Experimentally, AgAlO2 (R-3m) has a band gap of 3.2 eV (3-layer polytype, powder, diffuse reflectance). At the LDA+U level, delafossite silver aluminium oxide (R3̄m) shows a computed largest gap near E_F of 1.461 eV and a computed HOMO-LUMO gap of 1.461 eV.
At the r2SCANh level, a neutral zinc-on-mercury antisite (site 2 of 2) in ordered Hg₀.₄Zn₀.₆Se (Cm) (30-atom simulation cell) shows a computed largest gap near E_F of 0.946 eV and a computed HOMO-LUMO gap of 0.946 eV.
According to r2SCAN+D3(BJ)-ATM, KB₂TaO₆ (Pmn2₁) has a computed largest gap near E_F of 4.277 eV and a computed HOMO-LUMO gap of 4.277 eV.
At the PBEsol level, substitutional chlorine on the oxygen site (next to 1 Ni and 3 Sc) in CaSc₄NiO₈ (R3m) (1 in every 16 substituted) (remark: doubtful) shows a computed largest gap near E_F of 0.590 eV.
At the M06-HF level, Ga₃AlP₂Sb₂ (Pm) shows a computed largest gap near E_F of 4.860 eV and a computed HOMO-LUMO gap of 4.860 eV.
When undoped ZnTiO3 (R-3) is measured, the band gap is 3.06 eV. According to PBEsol+U, Y substituting for Ti in ilmenite-type ZnTiO3 (R-3) (1 in 8) (remark: doubtful: the moment doesn't fit the electron count, so bands are partly filled on this k-mesh) has a computed largest gap near E_F of 3.309 eV and a computed HOMO-LUMO gap of 0.000 eV.
According to rMS-RPBEl, K₂SrSnCl₆ (R3) has a computed largest gap near E_F of 4.140 eV and a computed HOMO-LUMO gap of 4.140 eV.
According to B3PW91, substitutional nitrogen on the oxygen site (site 2 of 4) in Ba₂Sc₂O₅ (C2/c) (1 in every 20 substituted) has a computed largest gap near E_F of 2.593 eV, a computed HOMO-LUMO gap of 2.593 eV, a cell spin magnetic moment of 1 μB and a maximum spin magnetic moment on a single atom of 0.549 μB.
At the DD-RSH-CAM level, SnGe₂Si₃N₈ (R3m) shows a computed largest gap near E_F of 4.395 eV and a computed HOMO-LUMO gap of 4.395 eV.
As measured, Si0.5Ge0.5 (alloy, amorphous) has an optical gap of 1.43 eV (film, hydrogenated a-Si,Ge:H, about 50 at.% Ge, magnetron sputtered, Tauc plot). At the HSE06 level, substitutional selenium on the germanium site in zinc blende Si₀.₅Ge₀.₅ (F4̄3m) (1 in every 27 substituted) shows a computed largest gap near E_F of 0.365 eV.
At the r2SCANh level, a neutral barium vacancy defect in KBaHgSb (F4̄3m) (32-atom simulation cell) shows a computed largest gap near E_F of 0.439 eV.
According to HSE06, Ge substituting for P in LaCrP2O8 (P-3) (1 in 6) (remark: doubtful) has a computed largest gap near E_F of 2.056 eV.
According to HSE06, a neutral silver vacancy defect in AgCu₂SbS₄ (I4̄2m) (32-atom simulation cell) (remark: doubtful: the result may have an error that comes from the set-up or the analysis) has a computed largest gap near E_F of 0.889 eV.
At the HSE06 level, substitutional bismuth on the cadmium site (site 1 of 3) in Cd₂ZnTe₃ (C2) (with 25% bismuth) shows a computed largest gap near E_F of 0.870 eV and a computed HOMO-LUMO gap of 0.000 eV.
According to r2SCAN0, substitutional thallium on the indium site (site 2 of 2) in In₃Ga₂AlSb₆ (P4̄m2) (1 in every 6 substituted) has a computed largest gap near E_F of 1.355 eV and a computed HOMO-LUMO gap of 1.355 eV.
According to PBEsol, ZnTa₂SO₅ (P1) (middle pair) has a computed largest gap near E_F of 2.076 eV and a computed HOMO-LUMO gap of 2.076 eV.
According to HSE06, Lu₂TiO₅ (P2₁/m) has a computed largest gap near E_F of 4.797 eV and a computed HOMO-LUMO gap of 4.797 eV.
At the PBEsol level, substitutional mercury on the zinc site (site 2 of 2) in CdZn₂Te₃ (C222₁) (1 in every 8 substituted) (remark: doubtful: it relaxed to a cell whose proportions differ from the given one's by over 8%) shows a computed largest gap near E_F of 0.784 eV and a computed HOMO-LUMO gap of 0.784 eV.
According to mBEEF, substitutional silicon on the aluminum site (site 1 of 3) in ordered Sc₀.₅Al₀.₅N (P2/m) (1 in every 8 substituted) has a computed largest gap near E_F of 1.538 eV and a computed HOMO-LUMO gap of 0.000 eV.
According to HSE06, substitutional bromine on the selenium site in ordered ZnS₀.₇₅Se₀.₂₅ (P6₃mc) (1 in every 6 substituted) has a computed largest gap near E_F of 2.123 eV and a computed HOMO-LUMO gap of 0.000 eV.
According to DSH, a neutral Na-on-K antisite (site 1 of 2) in K2NaGaI4 (P2/m) (32-atom cell) has a computed largest gap near E_F of 4.737 eV and a computed HOMO-LUMO gap of 4.737 eV.
According to HISS, Ag₃PSe₄ (Pmn2₁) has a computed largest gap near E_F of 1.816 eV and a computed HOMO-LUMO gap of 1.816 eV.
At the DD-PBE0 level, pyrite-type GeN2 (Pa-3) shows a computed largest gap near E_F of 3.732 eV and a computed HOMO-LUMO gap of 3.732 eV.
At the PBEsol level, substitutional arsenic on the sulfur site (2-fold site) in NaH₂S₂O₄ (C2) (1 in every 8 substituted) shows a computed largest gap near E_F of 1.954 eV and a computed HOMO-LUMO gap of 0.896 eV.
According to PBEsol, substitutional selenium on the phosphorus site (site 2 of 2) in RbP₂H₃O₆ (P1̄) (1 in every 4 substituted) (remark: doubtful) has a computed largest gap near E_F of 2.288 eV.
According to r2SCANh, substitutional silicon on the nitrogen site in InGaNAs (Pmc2₁) (1 in every 8 substituted) has a computed largest gap near E_F of 0.221 eV, a computed HOMO-LUMO gap of 0.221 eV, a cell spin magnetic moment of 1 μB and a maximum spin magnetic moment on a single atom of 0.197 μB.
At the TASK level, substitutional bromine on the iodine site (site 2 of 2) in SrI₂ (strontium diiodide) (R3̄m) (1 in every 16 substituted) shows a computed largest gap near E_F of 5.703 eV and a computed HOMO-LUMO gap of 5.703 eV.
According to PBE0, substitutional zinc on the bismuth site (site 2 of 2) in Sr₂Bi₂O₅ (P2₁/m) (1 in every 8 substituted) (remark: doubtful) has a computed largest gap near E_F of 2.133 eV.
Experimentally, undoped CuInTe2 (chalcopyrite, I-42d) has a band gap of 0.95 eV (298 K). At the DD-RSH-CAM level, substitutional cobalt on the copper site in chalcopyrite copper indium ditelluride (1 in every 8 substituted) shows a computed largest gap near E_F of 0.831 eV and a maximum spin magnetic moment on a single atom of 2.727 μB.
At the r2SCAN+D3(BJ) level, Cl substituting for O (next to 1 Ta) in Ta2VO6 (C2/m) (1 in 24) (remark: doubtful: the cells may be in different spin or electronic states, so their differences needn't come from the stated change) shows a computed largest gap near E_F of 0.472 eV and a computed HOMO-LUMO gap of 0.472 eV.
At the HSE06 level, substitutional strontium on the cadmium site in CdCN₂ (cadmium carbodiimide) (R3̄m) (1 in every 13 substituted) shows a computed largest gap near E_F of 3.691 eV and a computed HOMO-LUMO gap of 3.691 eV.
At the SOGGA level, Cs₂Li₄AsSb (Pmm2) shows a computed largest gap near E_F of 0.703 eV and a computed HOMO-LUMO gap of 0.703 eV.